Computed values

Task: estimate the r2SCAN result for ZnCd2SeTe2 (space group #156) (+1.5% biaxial strain in the (0001) plane).
Answer: lowest optical phonon frequency at Γ (imaginary shown as negative) 32.33 cm-1

Q: What does LDA give for In2GaAlSe6 (space group P-6m2)?
A: The lowest optical phonon frequency at Γ (imaginary shown as negative) is -124.8 cm-1.

Q: What does TPSS give for WTiC (space group #156) (remark: doubtful: it includes the strain energy of another functional's geometry)?
A: The formation energy from the elements is -0.53 eV/atom.

Task: estimate the PBE+D3 result for ZnCuCl4 (space group #115) (remark: doubtful: it includes the strain energy of another functional's geometry).
Answer: formation energy from the elements -0.83 eV/atom

Experimentally, KNbO3 (Amm2) has a volume of 12.94 Å³/atom (diffraction).
Task: estimate the SCAN result for orthorhombic potassium metaniobate.
Answer: V/N 13.2 Å3/atom

Task: estimate the LDA result for ordered MoSe0.5S1.5 (space group #156).
Answer: V/N 17.5 Å3/atom

Q: What does r2SCAN give for RhHfGe (space group #189) (-2% uniaxial strain along [0001])?
A: The ⟨ε⊥⟩ is 0.809 %.

Q: What does PBEsol give for ordered InAs0.8Sb0.2 (space group #8)?
A: The formation energy from the elements is -0.17 eV/atom.

Task: estimate the LDA result for ordered Mg0.5Zn0.5O (space group #156) (+1% biaxial strain in the (0001) plane).
Answer: static dielectric constant ε0 7.4

Task: estimate the GFN1-xTB (tight binding) result for ordered Hf0.25Ti0.75O2 (space group #12).
Answer: reciprocal of the direction-averaged inverse hole effective mass 0.845 m₀

Task: estimate the PBEsol result for ZnSnSeTe (space group #6) (-2% biaxial strain in the (001) plane).
Answer: calculated Eg 0.00 eV

Q: What does PBE give for Ti2Rh3Co3 (space group P-4m2)?
A: The electronic DOS in a window of about ±0.2 eV centered on the Fermi energy is 1.210 states/eV per atom, the spin polarization P close to the Fermi level is -22.96 % and the largest atomic spin magnetic moment is 0.702 μ_B.

Q: What does PBE give for Gd3CSb (space group #221)?
A: The formation energy from the elements is -0.66 eV/atom.

Experiment gives unstrained Ta2O5 (orthorhombic) a density of 8 g/cm³.
Q: What does PBE give for tantalum(V) oxide (space group #59) (-1% biaxial strain in the (100) plane)?
A: The a-axis length is 3.900 Å, the lattice parameter b is 12.99 Å, the c lattice constant is 3.866 Å, the volumetric mass density is 7.491 g/cc, the mean nearest-neighbour distance is 1.943 Å and the shortest O nearest-neighbour distance is 1.907 Å.

Task: estimate the PBE result for Ni2BaPAs (space group #99) (spins ferromagnetic).
Answer: magnetization M 0.10 Bohr magnetons per atom

Q: What does PBE+D3 give for B2PN (space group #115) (-0.8% biaxial strain in the (001) plane) (remark: without LO-TO splitting)?
A: The highest Γ-point phonon frequency is 923 cm-1.